Simulation summary

revPBE gives Ba (Im-3m) an elastic stiffness constant C33 of 10.8 GPa, an elastic stiffness constant C44 of 9.6 GPa and an elastic stiffness constant C66 of 9.6 GPa. As measured, Ba (Im-3m) has a C44 of 9.5 GPa (single crystal).
PBEsol, harmonic, on the crystal relaxed again in that predicts that zircon-type LuVO4 (I41/amd) (remark: without LO-TO splitting) has a highest Γ-point phonon frequency of 906 cm-1. Experiment gives LuVO4 (I41/amd) a highest zone-centre phonon of 899 cm⁻¹ (Raman).
revPBE+D3 predicts that half-Heusler TiPtSn has a formation energy per atom of -0.8 eV per atom.
DFT-LDA gives beta-uranyl oxide (remark: it relaxed far from the starting structure) a formation energy per atom of -3.2 eV per atom. Experimentally, UO3 (P21) has a formation enthalpy of -1220 kJ/mol (β).